Computed values

| Formula | Space group | System | Theory | Remark | Result | measured |
|---|---|---|---|---|---|---|
| InTe | Fm-3m | at 2 GPa | DFT-LDA | - | computed bandgap 0.00 eV | InTe (tetragonal TlSe-type, I4/mcm) at ambient pressure: band gap 0.4 eV (77 K, scanning tunnelling spectroscopy) |
| ordered In0.5Ga0.5Se | - | 2D form, +2% biaxial strain in its plane | GGA-PBEsol | - | lowest zone-centre optic mode frequency (negative when imaginary) 44.28 cm⁻¹ | - |
| ordered Cd0.25Zn0.75Se | No. 156 | - | GGA-PBEsol | - | elastic constant C33 116.5 GPa; elastic constant C44 19.55 GPa; Poisson's ratio (Voigt–Reuss–Hill average) 0.328; polycrystalline longitudinal sound velocity 4.103 km s⁻¹; S-wave velocity of the polycrystalline material 2.076 km s⁻¹; Debye temperature from elastic constants 241.1 K | - |
| GaAlP2 | R3m | +3% biaxial strain in the (11-20) plane, other dimensions held | GFN1-xTB (tight binding) | - | strain energy per atom 19.11 meV per atom; half-trace of the in-plane stress tensor (compression negative) 4.336 GPa | - |
| siegenite (CoNi2S4) | - | -2.4% biaxial strain in the (001) plane | r²SCAN | - | DOS near EF (about ±0.4 eV) 0.468 states/eV per atom; strain energy per atom 14.61 meV per atom; half-trace of the in-plane stress tensor (compression negative) -6.918 GPa | - |
| Ge2VSbTe5 | No. 156 | - | DFT-LDA | doubtful: it includes the strain energy of another functional's geometry | E_f -0.07 eV per atom | - |
| titanium vanadium tin selenide (Ti2VSnSe8) | No. 164 | on the lattice of Hf2VSnSe8 | PBE+D3(BJ) | - | total magnetic moment per atom 0.09 μB/atom | - |
| TiSiN2O | No. 9 | -1% uniaxial strain along [001] | GGA-PBEsol | - | lowest zone-centre optic mode frequency (negative when imaginary) 148.2 cm⁻¹ | - |
| hexagonal diamond Si | P63/mmc | - | GGA-PBE | - | Debye temperature from elastic constants 626.0 K | Si (phase not stated): Debye temperature 645 K (low-temperature value) |
| TaW | Cmmm | - | PET-OMAD-S (machine-learned potential) | - | lowest zone-centre optic mode frequency (negative when imaginary) 125.4 cm⁻¹ | - |
| Ru-Co compound RuCo | No. 65 | - | GGA-PBEsol | - | E_f 0.42 eV per atom | - |
| ordered Al0.5In0.5GaO3 | No. 146 | - | GGA-PBEsol | without LO-TO splitting | maximum zone-center phonon frequency (no LO-TO splitting) 670 cm⁻¹ | - |
| yttrium lutetium chloride (YLuCl6) | - | 2D form, +3% biaxial strain in its plane | GGA-PBE | - | computed bandgap 5.24 eV | - |
| In5P3Bi2 | No. 119 | on the lattice of In5P3Sb2 | SevenNet-0 (machine-learned potential) | - | bulk elastic modulus 46 GPa | - |
| ordered Zn0.5Cd0.5WO4 | No. 3 | +1.6% uniaxial strain along [100], other dimensions held | GGA-PBE | - | computed bandgap 2.96 eV | - |
| barium lead titanium oxide (BaPbTi2O6) | No. 107 | - | HSEsol | - | computed lowest direct band-gap energy E_dir 3.453 eV | - |
| zirconium tantalum sulfide (Zr3TaS8) | No. 10 | - | r2SCAN+D3(BJ) | - | E_f -1.69 eV per atom | - |
| ordered Sn0.5Ge0.5N | No. 46 | +1.5% biaxial strain in the (010) plane | GGA-PBEsol | - | direction-averaged hole mass mh (harmonic mean) 0.654 mₑ | - |
| rutile-type IrO2 | - | +2% uniaxial strain along [001], other dimensions held | GGA-PBE | - | DOS near EF (about ±0.2 eV) 0.533 states/eV per atom; strain energy per atom 7.892 meV per atom; uniaxial stress (tension positive) 11.76 GPa | - |
| Cd3SSeTe | No. 156 | - | GGA-PBEsol | - | lowest zone-centre optic mode frequency (negative when imaginary) 20.21 cm⁻¹ | - |
| gallium bismuth oxide (GaBiO4) | No. 152 | -3% biaxial strain in the (0001) plane | GGA-PBE | - | cell volume per atom 16.2 Å^3/atom | - |
| Ge2Sb2Te5 | No. 8 | +2% biaxial strain in the (001) plane | GGA-PBEsol | - | maximum first-shell bond length around germanium 3.188 Å; εzz (z normal to the (001) plane) -0.866 % | - |
| HfTiS4 | - | sheet | optB86b-vdW | - | electron affinity χ 5.78 eV | - |
| rhenium molybdenum oxide (ReMoO6) | No. 99 | - | WC | doubtful: it includes the strain energy of another functional's geometry | total energy with respect to the P4212-ordered phase -7.456 meV per atom | - |
| CsLiSO | P3m1 | - | revTPSS | - | cell volume per atom 26.0 Å^3/atom | - |
| platinum silicide (Pt2Si3) | No. 194 | -0.8% biaxial strain in the (0001) plane | GGA-PBE | - | εzz (z normal to the (0001) plane) 0.468 % | - |
| CaB2PtO6 | No. 148 | - | PW91 | - | me* 2.84 mₑ | - |
| SnGeSi12 | No. 160 | - | PET-MAD-S 1.6 (machine-learned potential) | - | elastic constant C44 43.80 GPa; Poisson's ratio (Voigt–Reuss–Hill average) 0.245; empirical Vickers hardness estimate 7.479 GPa; polycrystalline longitudinal sound velocity 7.056 km s⁻¹; S-wave velocity of the polycrystalline material 4.098 km s⁻¹; Debye temperature from elastic constants 488.8 K | - |
| 2H-AlP | - | - | revPBE+D3(BJ) | - | elastic constant C33 182.0 GPa; elastic constant C44 35.76 GPa | - |
| sodium lanthanum neodymium oxide (Na2LaNdO4) | No. 119 | +3% uniaxial strain along [110] | GGA-PBEsol | - | average transverse strain -1.113 % | - |
| Ni6BSi2 | No. 189 | - | r²SCAN | - | DOS near EF (about ±0.2 eV) 0.416 states/eV per atom | - |
| Ti-Ga-Al compound Ti6GaAl5 | No. 12 | - | GGA-PBEsol | - | unit-cell edge length a 7.902 Å; b 8.036 Å; lattice parameter c 6.237 Å; density 4.347 g/cm^3; mean nearest-neighbour (NN) spacing 2.787 Å; cell angle beta (conventional cell) 108.4 deg | - |